{"formula": "ordered Hf0.25Zr0.5Ti0.25Se2", "sg": "P-4m2, No. 115", "xc": "r²SCAN", "hole mass (harmonic mean over directions) [m_e]": 0.253}
{"formula": "Zr3Ge3N8", "sg": "Imm2, No. 44", "case": "[001] axis strained uniaxially by +2%", "xc": "HSE06@PBE", "theoretical band gap [eV]": 1.76}
{"formula": "LiBr", "sg": "P63/mmc", "lab value": "LiBr (Fm-3m): Poisson's ratio = 0.256 (298 K, isotropic value quoted from compiled elastic data), longitudinal speed of sound = 3.621 km/s (isotropic speed); LiBr (NaCl structure, Fm-3m): shear modulus = 15.02 GPa (polycrystal, 298 K, Voigt-Reuss-Hill average of single-crystal constants, from single-crystal elastic constants), Young's modulus = 37.67 GPa (polycrystal, 298 K, Voigt-Reuss-Hill average of single-crystal constants, from single-crystal elastic constants)", "xc": "GGA-PBEsol", "shear modulus (Hill average) [GPa]": 17.46, "Young's modulus (Hill average) [GPa]": 43.71, "energy relative to the rocksalt structure [meV/atom]": 7.84, "Poisson's ratio (Hill average)": 0.252, "longitudinal speed of sound in a polycrystal [km/s]": 3.797}
{"formula": "Li2S", "sg": "Fm-3m, No. 225", "case": "same cell size and shape as Li2Se", "xc": "PET-OMAD-S+D3(BJ) (machine-learned potential)", "longitudinal speed of sound in a polycrystal [km/s]": 6.202, "transverse speed of sound in a polycrystal [km/s]": 4.019, "elastic Debye temperature [K]": 516.7}